First-principles data

Within GGA-PBEsol, CsCl-type MnNi (+1.2% (110) biaxial strain) (remark: not the ground state) is found to have a total magnetic moment per atom of 0.00 μ_B/atom.
Within GGA-PBE, hexagonal MgSc2C2 in #187 (+1% (0001) biaxial strain) is found to have a mean atomic volume of 16.0 A^3/atom.
GeSi3 in Fmm2 (+2% biaxial strain in the (100) plane) was studied in PET-MAD-S 1.6 (machine-learned potential), where its mean atomic volume equals 22.6 A^3/atom.
Within GGA-PBEsol, alpha-CTa2 in #164 is found to have a density of 15.19 g/cm3, an average distance from each atom to its closest neighbor of 2.180 angstrom, a lattice parameter a of 3.096 angstrom, a c-axis length of 4.924 angstrom and an avg. NN distance at the Ta site (3 neighbors) of 2.180 angstrom. In experiments on it, the density is 15.1 g/cm³ (298 K) and a = 3.104, c = 4.941 Å (Mo2C type, pseudohexagonal).
Within GGA-PBEsol, MoP in P63/mmc is found to have an E_form of -0.73 eV/atom.
tetragonal BaSrNbO4 in #107 was studied in MACE-MPA-0 (machine-learned potential), where its elastic stiffness constant C44 equals 12.72 GPa.
LiFe6Ga4 in R-3m (-4.5% biaxial strain in the (0001) plane) was studied in GGA-PBE, where its DOS near EF (about ±0.4 eV) equals 0.520 states/eV per atom, its DOS spin polarization near EF equals -27.07 % and its highest spin moment of any atom equals 2.001 μ_B.
Within GGA-PBEsol, monoclinic GaAsP2Se6 in #4 is found to have a harmonic average of the effective mass of holes over crystal directions of 0.660 m0.
tetragonal LiCu4PBi2 in #123 was studied in PBEsol+D3, where its DOS near EF (about ±0.2 eV) equals 0.376 states/eV per atom.
hexagonal AuAgSn2In2 in #187 was studied in PET-OMat-S (machine-learned potential), where its mean atomic volume equals 24.3 A^3/atom.
Within PBE+D3(BJ), trigonal Sn2SSe3 in #156 (in the W2SSe3 lattice) is found to have a DOS near EF (about ±0.2 eV) of 0.519 states/eV per atom.
Within MACE-MPA-0 (machine-learned potential), CoNiSi4 in P4/mmm (-0.75% uniaxial strain along [100]) is found to have a strain-induced change in total energy of 0.436 meV/atom and a uniaxial stress σ (positive in tension) of -1.406 GPa.
rhombohedral Hf3Ti2N5 in #166 was studied in PET-OMAD-S (machine-learned potential), where its mean atomic volume equals 10.6 A^3/atom.
Within PET-OMat-S (machine-learned potential), CuAlSiSe4 in I-4 (-1.5% biaxial strain in the (001) plane) (remark: without LO-TO splitting) is found to have a highest Γ-point phonon frequency of 409 cm^-1.
Within GGA-PBE, tetragonal Sc4InN5 in #139 is found to have an elastic stiffness constant C33 of 327.2 GPa and an elastic stiffness constant C44 of 143.2 GPa.
Within GGA-PBE, fcc Fe (remark: not the ground state) is found to have a mean atomic volume of 10.5 A^3/atom. Measurements on Fe (Fm-3m) find a volume of 11.89 Å³/atom (diffraction).
monoclinic TiV3O8 in #8 (-3.6% (001) biaxial strain) was studied in rSCAN, where its total magnetic moment per atom equals 0.25 μ_B/atom.
Within GGA-PBE, orthorhombic Fe2PtCo in #47 is found to have a mean atomic volume of 12.8 A^3/atom.
Within GGA-PBEsol, monoclinic Fe2Ni5 in #12 (+4.5% (001) biaxial strain) is found to have a mean atomic volume of 11.0 A^3/atom.
monoclinic AlCl3 in #12 (at 2 GPa) was studied in HSE06@PBE, where its computed E_gap equals 6.40 eV.
trigonal Sn2S3Se in #156 was studied in PBE+D3(BJ), where its harmonic average of the effective mass of holes over crystal directions equals 0.602 m0.
cubic Heusler Ni2MnGa was studied in GGA-PBE, where its DOS near EF (about ±0.2 eV) equals 0.659 states/eV per atom, its avg. Fermi velocity vF equals 4.346 10⁵ m/s, its DOS spin polarization near EF equals -34.23 % and its highest spin moment of any atom equals 3.597 μ_B. Measurements on it find an ordered moment of 2.27 μB (for Mn, 230 K, Mn on Mn site).
Within DFT-LDA, tetragonal Mn2PtPd5 in #123 is found to have a DOS near EF (about ±0.2 eV) of 1.109 states/eV per atom, a DOS spin polarization near EF of 11.93 % and a highest spin moment of any atom of 3.700 μ_B.
Within GFN1-xTB (tight binding), stage-1 LiC6 is found to have a lowest optical phonon frequency at Γ (imaginary shown as negative) of 192.2 cm^-1.